DFT results

In2Ga3As5 (space group C2), -3.6% uniaxial strain along [100] / GGA-PBEsol / volume 24.4 Å³/atom
HfTaVC2 (space group R3m, No. 160) / PET-OMat-S (machine-learned potential) / volume 12.6 Å³/atom
Au2PbP2 (space group Cmcm, No. 63), biaxial ε_∥ = +1.5%, (001) plane / GGA-PBEsol / volume 21.1 Å³/atom; vs experiment: unstrained Au2PbP2 (Cmcm): volume 20.64 Å³/atom (diffraction)
GeSi3 (space group R3m, No. 160) / SevenNet-l3i5 (machine-learned potential) / volume 21.2 Å³/atom